First-principles data

formula & symmetry & case & functional & remark & result & lab value \\
\hline
FePt2Ni & Cmmm & +2% biaxial strain in the (001) plane, other dimensions held & GGA-PBE & - & magnetic moment per atom 0.00 μB per atom & - \\
rhombohedral Al2 O6 Sr1 Zr1 & R32, #155 & - & GGA-PBE & - & formation enthalpy -2.97 eV/atom & - \\
tetragonal ordered Mg0.5Cd0.5Te & P-4m2, #115 & - & revPBE & - & calculated energy gap 1.46 eV & - \\
PdNiGe2 & Pmn21 & -1.6% biaxial strain in the (010) plane & LAK & - & atomic volume 15.4 Å³ per atom & - \\
hexagonal Al1 C2 Ta3 & P6_3/mmc, #194 & - & PET-MAD-S 1.6 (machine-learned potential) & - & formation enthalpy -0.67 eV/atom & - \\
K4MoPtF12 & R-3m & - & r2SCAN meta-GGA & - & calculated energy gap 0.60 eV & - \\
rhombohedral ordered Mg0.5Zn0.5O & R3m, #160 & at 6 gigapascals & GGA-PBE & - & atomic volume 11.9 Å³ per atom & - \\
NaFeF3 & Cmcm & +1.5% biaxial strain in the (010) plane & GGA-PBE & - & unit-cell parameter a 3.194 Å; lattice constant b 10.28 Å; lattice constant c 7.587 Å; mass density 3.621 g/cm3; average nearest-neighbour interatomic distance 2.148 Å; smallest first-neighbour distance of sodium 2.335 Å & NaFeF3 (Cmcm): a = 3.138, b = 10.209, c = 7.459 Å (300 K, diffraction, on the paper's own axes) \\
monoclinic ordered Sn0.5Ge0.5Se0.75Te0.25 & Pm, #6 & +1.6% uniaxial deformation along [010] & rev-vdW-DF2 & - & electron effective mass 0.20 mₑ & - \\
cubic Al1 Au1 Cu2 & Fm-3m, #225 & at 5 gigapascals & GGA-PBE & without LO-TO splitting & maximum zone-center phonon frequency (no LO-TO splitting) 241 cm-1 & - \\
monoclinic Al6 As1 Sb5 & Pm, #6 & +3% uniaxial deformation along [100] & RPBE & - & electron effective mass 0.13 mₑ & - \\
orthorhombic ordered Ta0.5Nb0.5N & Amm2, #38 & - & GGA-PBE & - & near-Fermi-level density of states (DOS, window half-width ≈ 0.4 eV) 0.185 states/eV per atom & - \\